Compound & Space group & Case & Functional & Remark & Ionization energy [eV] & experiment \\
\hline
Cr2BrCl5 & - & freestanding sheet & PBE & doubtful & 6.34 & - \\
beta-indium(II) selenide & - & freestanding sheet, 3L & PBE+D3(BJ) & - & 5.52 & - \\
WMoO6 & No. 31 & freestanding sheet, 3L & PBE & doubtful & 7.89 & - \\
magnesium silicon diphosphide(010) surface & No. 33 & 8.1 Å thick & PBEsol & - & 5.61 & - \\
SnGeO4 & P21212 & (010) surface, 5.1 Å film & HSE06@PBE & - & 8.76 & - \\
Ge2SSe & P21/m & sheet, 2 layers & PW91 & - & 4.70 & Ge2SSe (alloy, Pnma): ionisation energy 5.6 eV (XPS) \\
InAlAsSb(11-20) surface & No. 156 & 6.5 Å thick & r²SCAN & - & 5.33 & - \\
Cs2PtC2(11-20) surface & No. 164 & 11.5 Å thick & r²SCAN & - & 1.81 & - \\
Cd5Se2Te3(100) surface & No. 119 & 9.0 Å thick & PBEsol & - & 5.36 & - \\
SnO & Pmn21 & sheet, 1 layer & LDA & - & 5.66 & SnO (P4/nmm): ionisation energy 4.65 eV (film, p-type, measured in air, photoelectron spectroscopy in air) \\
In2NP(110) surface & No. 26 & 6.6 Å thick & r2SCAN+D4 & - & 5.49 & - \\
gallium(III) antimonide & - & slab model of the (110) surface, thickness ~9 Å, As replacing the outermost Sb atoms & revPBE & - & 4.63 & - \\